[DFT (PBEsol)] SrAlGe (space group P-6m2): cell volume per atom = 24.7 Å³ per atom
[DFT (PBE)] B₃N₂As (space group I-4m2): cell volume per atom = 8.3 Å³ per atom
[DFT (PBE)] GaInBP₃ (space group P3m1): cell volume per atom = 19.6 Å³ per atom
[BLYP] TaWC₂ (space group P-6m2): cell volume per atom = 11.4 Å³ per atom
[DFT (LDA)] ordered LiZnAs₀.₅P₀.₅ (space group P-4m2), superlattice period 1 + 1: cell volume per atom = 15.5 Å³ per atom
[DFT (PBEsol)] LiPt₂ (space group Fd-3m): cell volume per atom = 16.5 Å³ per atom [experiment: volume 18.29 Å³/atom (diffraction)]
[DFT (LDA)] Ga₃P₂Sb (space group I-4m2): cell volume per atom = 22.1 Å³ per atom
[DFT (r2SCAN)] NiRhAl2 (space group P4/mmm): cell volume per atom = 12.5 Å³ per atom
[PBE+D3] NaCl-type RbBr: cell volume per atom = 43.0 Å³ per atom [experiment: volume 40.65 Å³/atom (diffraction)]
[DFT (LDA)] half-Heusler LiAlSi, 10 GPa: cell volume per atom = 14.8 Å³ per atom [experiment: LiAlSi (F-43m) at ambient pressure: volume 17.38 Å³/atom (diffraction)]
[optB88-vdW] NaMgGe (space group P4/nmm): cell volume per atom = 23.9 Å³ per atom
[DFT (PBEsol)] ordered Mg₀.₅Zn₀.₅O (space group R-3m), under uniaxial strain of -1.6% in the [1-100] direction: cell volume per atom = 9.5 Å³ per atom
[DFT (PBEsol)] HfSiO₄ (space group I4₁/amd): cell volume per atom = 10.7 Å³ per atom [experiment: volume 10.73 Å³/atom (diffraction)]
[optB88-vdW] LaAlSi (space group P-6m2): cell volume per atom = 23.3 Å³ per atom
[GFN1-xTB (tight binding)] beta-Sn (space group I41/amd), +2.4% biaxial strain in the (001) plane: cell volume per atom = 23.3 Å³ per atom [experiment: unstrained Sn (I41/amd): volume 27.05 Å³/atom (diffraction)]
[DFT (PBE)] A15 Nb₃Sb: cell volume per atom = 18.7 Å³ per atom [experiment: volume 18.19 Å³/atom (diffraction)]
[DFT (PBEsol)] P-Ti₃AlC, (001) in-plane biaxial strain of -2.25%: cell volume per atom = 13.7 Å³ per atom
[MEAM (force field)] Pt, under uniaxial strain of +3% in the [110] direction: cell volume per atom = 15.1 Å³ per atom [experiment: unstrained Pt (Fm-3m): volume 15.09 Å³/atom (diffraction)]
[PET-OMAD-S (machine-learned potential)] layered LiCoO₂ (space group R-3m): cell volume per atom = 7.9 Å³ per atom [experiment: volume 8.04 Å³/atom (298 K, diffraction)]
[r²SCAN+SOC] NbSiAs (space group P4/nmm): cell volume per atom = 16.2 Å³ per atom [experiment: volume 16.04 Å³/atom (diffraction)]
[LAK] BaAuSF (space group P4/nmm): cell volume per atom = 21.9 Å³ per atom
[PET-MAD-S 1.6 (machine-learned potential)] ordered Ga₀.₂₅Sc₀.₂₅Al₀.₅N (space group R-3m): cell volume per atom = 9.2 Å³ per atom
[PET-OMat-S (machine-learned potential)] LiBGeO₄ (space group I-4), (001) in-plane biaxial strain of +0.8%: cell volume per atom = 10.4 Å³ per atom [experiment: unstrained LiBGeO4 (I-4): volume 9.99 Å³/atom (diffraction)]
[PET-MAD-S 1.6 (machine-learned potential)] YAl₂N₃ (space group P-3m1): cell volume per atom = 10.3 Å³ per atom
[DFT (PBEsol)] GaAlN2 (space group P3m1): cell volume per atom = 10.9 Å³ per atom
[DFT (r2SCAN)] galena (PbS) (space group Fm-3m), (111) in-plane biaxial strain of +3%: cell volume per atom = 27.4 Å³ per atom [experiment: unstrained PbS (Fm-3m): volume 26.15 Å³/atom (diffraction)]
[PET-OMAD-S (machine-learned potential)] YPt₅ (space group P6/mmm): cell volume per atom = 17.7 Å³ per atom
[PET-MAD-S 1.6+D3(BJ) (machine-learned potential)] LiZnPS4 (space group I-4), at 1.5 GPa: cell volume per atom = 20.0 Å³ per atom [experiment: LiZnPS4 (I-4) at ambient pressure: volume 20.96 Å³/atom (diffraction)]
[PET-OMAD-S (machine-learned potential)] cubic V₃Si: cell volume per atom = 12.5 Å³ per atom [experiment: volume 13.24 Å³/atom (diffraction)]
[DFT (r2SCAN)] AlAs, 2 GPa: cell volume per atom = 22.3 Å³ per atom [experiment: AlAs (F-43m) at ambient pressure: volume 22.67 Å³/atom (diffraction)]
[DFT (PBEsol)] WGeTa (space group I4mm): cell volume per atom = 15.9 Å³ per atom
[SevenNet-l3i5 (machine-learned potential)] wurtzite BeO (space group P6₃mc): cell volume per atom = 7.0 Å³ per atom [experiment: volume 6.90 Å³/atom (diffraction)]